We ran HISS+SOC on Cd3ZnS2Te2 in R3m and found that its computed energy gap is 0.99 eV.

When Sn8Ge3Si5 in Pm is calculated with PET-OMAD-S (machine-learned potential), the Voigt–Reuss–Hill shear modulus is 23.67 GPa, the aggregate Young's modulus Y (VRH) is 61.90 GPa, the νH is 0.307, the calculated Vickers hardness (empirical relation) is 3.574 GPa, the speed of sound (longitudinal, polycrystalline) is 4.123 km s⁻¹ and the vt (polycrystal) is 2.174 km s⁻¹.

We ran BLYP on Sb3InTe6 in R3m (remark: doubtful: it includes the strain energy of another functional's geometry) and found that its formation energy is -0.08 eV atom⁻¹.

When InMnAu2 in Fm-3m (in the MgMnAu2 lattice) is calculated with r2SCAN+SOC, the net magnetization is 1.02 Bohr magnetons per atom.

When C4H4N8 in P21/c is calculated with r2SCAN+D3(BJ), the lowest zone-centre optic mode frequency (negative when imaginary) is 38.11 1/cm.

When stibnite diantimony trisulfide ((100) in-plane biaxial strain of -1.5%) is calculated with rev-vdW-DF2 (remark: doubtful), the electron band mass is 0.42 mₑ.

When Mg2AgGaSeO3 in Cm is calculated with HSE06 hybrid DFT, the computed direct band gap is 2.330 eV and the hole effective mass mh* harmonically averaged over directions is 1.717 mₑ.

We ran GGA-PBEsol on TiCoIrAl in P4222 (in the TiCoNiAl lattice) and found that its net magnetization is 0.19 Bohr magnetons per atom.

When HgTa2O6 in P42/mnm ((001) in-plane biaxial strain of +1.5%) is calculated with r2SCAN meta-GGA, the mean atomic volume is 13.0 Å³ per atom.

We ran optB86b-vdW on BaAg2Ga3 in P6/mmm (remark: doubtful) and found that its DOS within ~0.2 eV of EF is 0.415 states/eV per atom.

We ran HSE06 hybrid DFT on KBiCl6 in R-3m and found that its mass density is 2.726 g/cm3, its ⟨dNN⟩ is 2.661 angstrom, its length of lattice vector a is 7.081 angstrom, its unit cell dimension c is 19.39 angstrom and its mean K-site bond distance (CN = 12) is 3.968 angstrom.

We ran OFR2 on La5Ag4Sn in P4/mmm (in the La5Ag4Al lattice) and found that its DOS within ~0.2 eV of EF is 1.027 states/eV per atom.

When Cr3C2 in Cmcm (+2.4% uniaxial strain along [010]) is calculated with HLE17, the DOS within ~0.2 eV of EF is 0.842 states/eV per atom.

When Pb2FeTaO6 (lead ferrotantalate) in Pmm2 is calculated with GGA-PBEsol (remark: not the ground state), the DOS within ~0.2 eV of EF is 0.307 states/eV per atom, the spin polarisation in the vicinity of the Fermi level is -47.24 % and the maximum atom-resolved spin moment is 3.283 μB. In experiments on Pb2FeTaO6 (alloy, R3m), the ordered moment is 3.08 μB (for Fe, 10 K, neutron powder diffraction).

We ran HSE06 hybrid DFT on K4NiPdSe4 in C2/m and found that its computed direct band gap is 2.357 eV.

When a sheet of WMoS3Se (+2% uniaxial strain in its plane, at right angles to a shortest lattice vector) is calculated with revTPSS (remark: doubtful), the hole effective mass mh* harmonically averaged over directions is 2.792 mₑ.

When Sn2PtS3Se3 in P3m1 ((0001) in-plane biaxial strain of +1.6%) is calculated with MACE-MPA-0+D3(BJ) (machine-learned potential), the strain energy Es is 5.429 meV/atom and the average in-plane stress (tensile positive) is 2.332 GPa.

When LuPt7 in Fm-3m is calculated with GGA-PBEsol, the formation energy is -0.50 eV atom⁻¹.

When RhCuAl2 in P4/mmm is calculated with BEEF-vdW, the lowest zone-centre optic mode frequency (negative when imaginary) is 122.7 1/cm.

We ran r2SCAN meta-GGA on Sc4RuRh in I422 (at 4 GPa) and found that its DOS within ~0.2 eV of EF is 0.921 states/eV per atom, its Voigt–Reuss–Hill shear modulus is 28.06 GPa, its aggregate Young's modulus Y (VRH) is 77.81 GPa, its c11 is 172.3 GPa, its c12 is 105.4 GPa and its c13 is 66.53 GPa.

We ran GGA-PBEsol on Ba2LaSbO6 in R-3 ((0001) in-plane biaxial strain of -0.5%) and found that its mean atomic volume is 15.8 Å³ per atom.

When Ta4AuHgC2 in P-6m2 is calculated with HSE06 hybrid DFT, the computed energy gap is 0.00 eV.

When Zr2W3Cr in R-3m is calculated with r2SCAN meta-GGA, the computed energy gap is 0.00 eV.

We ran HSE03 on RbSeO2F in P21/m (+1.6% (001) biaxial strain, out-of-plane dimension fixed) and found that its computed direct band gap is 4.976 eV.